DFT results

TlTeO2F (No. 8); LDA; E_form: -1.38 eV atom⁻¹
Nb2CO2 (No. 164); r2SCAN+rVV10; magnetic moment: 0.00 μB per atom
ScCu2 (No. 139); r2SCAN+rVV10; hyperbolic bandwidth: 0.00 eV; chroma C*: 8; lightness in CIE L*a*b* colour space: 72; a*: 3; yellowness (b*): -7; smallest principal plasma frequency ħω_p: 4.09 eV
SrPd2Ge2 (I4/mmm); r2SCAN+rVV10; computed electronic band gap: 0.00 eV [experiment: band gap = 0 eV (a metal, no gap)]
RbBrF2 (No. 12); HSE06; computed electronic band gap: 5.03 eV
antiperovskite Rb3AuO (No. 221); r²SCAN; E_form: -0.75 eV atom⁻¹
LiAuAs (No. 216); r²SCAN; density: 8.47 g/cc; ΔE vs. competing phases: 37 meV per atom; cohesive energy: 3.03 eV atom⁻¹; DOS(EF): 0.40 per eV per atom
CoIrH6 (No. 148), spin-paired calculation; r²SCAN; mean atomic volume: 6.3 Å^3/atom
Zr5Pb3Sb (No. 193); PBEsol, at 300 K with vibrations; V(300 K) from PBEsol including phonons: 22.63 Å^3/atom
Na3NbO4 (No. 31); r²SCAN; optical dielectric constant: 2.56; frequency of the softest optical mode at the Brillouin-zone center: 83 1/cm; wavenumber of the highest vibrational mode at the Brillouin zone center with TO–LO splitting: 824 1/cm; mean polar phonon frequency: 278 1/cm
Na2PtBr4 (No. 87); HSE06; computed smallest direct gap: 2.99 eV
BeBC3N3 (R3m); r²SCAN; E_form: -0.07 eV atom⁻¹
BaTeS3 (No. 11); r²SCAN; E_form: -1.06 eV atom⁻¹
CaNi2Zn2 (No. 139), wavelength: 633, thickness: 10; PBEsol, from the optical spectrum; Drude plasma frequency: 4.70 eV
NiGeSe (No. 14); r2SCAN+rVV10; computed electronic band gap: 0.00 eV
Hf2NbTe2 (No. 139); vdW-DF3-opt2; E_form: -0.58 eV atom⁻¹